Simulation summary

| formula | space group | system | measured | method | remark | result |
|---|---|---|---|---|---|---|
| delafossite GaCuO$_2$ | R$\bar{3}$m | +1% biaxial strain in the (10-10) plane, other dimensions held | unstrained GaCuO2 (Pna21): band gap = 1.47 eV (powder, diffuse reflectance absorption edge) | LDA | - | computed smallest direct gap 1.690 eV |
| AlScO$_3$ | R$\bar{3}$ | - | - | TM | - | computed smallest direct gap 4.609 eV |
| SrMg2AsBi | P3m1 | on the lattice of CaMg2AsBi | - | B3PW91 | - | computed smallest direct gap 1.785 eV |
| TlMgGaCl6 | P312 | - | - | vdW-DF2 | - | computed smallest direct gap 2.683 eV |
| HgZn$_2$Se$_3$ | I2$_1$2$_1$2$_1$ | - | - | HSE06 | - | computed smallest direct gap 0.855 eV |
| InScS$_3$ | P2$_1$/m | - | - | PBEsol | doubtful: it relaxed to a cell whose proportions differ from the given one's by over 8% | computed smallest direct gap 1.829 eV |
| PbCd4Se5 | Imm2 | +1.8% shear strain between [100] and [010] | - | HSE06 | - | computed smallest direct gap 2.160 eV; energy relative to the unstrained cell 0.227 meV/atom; shear stress 0.130 GPa |
| SrTe | P6$_3$/mmc | +2.4% uniaxial strain along [11-20], other dimensions held | unstrained SrTe (Fm-3m): smallest direct gap = 3.6 eV (optical spectroscopy) | PBEsol | - | computed smallest direct gap 1.958 eV |
| TiO$_2$(B) | C2/m | +1.5% shear strain between [001] and [010] | unstrained TiO2 (anatase, I41/amd): smallest direct gap = 3.5 eV | GFN1-xTB (tight binding) | - | computed smallest direct gap 2.123 eV |
| Ga2Se3 | I41md | - | Ga2Se3 (α, sphalerite, F-43m): smallest direct gap = 2.1 eV | GW (G0W0 from r2SCAN) | - | computed smallest direct gap 3.206 eV |
| SrBaNF | R3m | - | - | HSE06 | - | computed smallest direct gap 3.062 eV |
| In4GaAs5 | I-4 | on the lattice of In4GaP5 | In0.8Ga0.2As (alloy, zinc blende, F-43m): band gap = 0.51 eV (film, 300 K, photoluminescence) | HSE06 | - | computed smallest direct gap 1.192 eV |
| K$_2$RbCsI$_4$ | P2/m | - | - | TPSS | - | computed smallest direct gap 4.310 eV |
| In$_2$TlKCl$_4$ | P2/m | on the lattice of RbTlIn2Cl4 | - | evGW0@r2SCAN | - | computed smallest direct gap 3.791 eV |
| Al$_4$InSb$_5$ | Imm2 | -1.5% biaxial strain in the (001) plane | - | r2SCAN+SOC | - | computed smallest direct gap 1.404 eV |
| Ga$_4$InP$_3$As$_2$ | R3m | +0.5% uniaxial strain along [11-20] | - | r²SCAN | - | computed smallest direct gap 1.157 eV |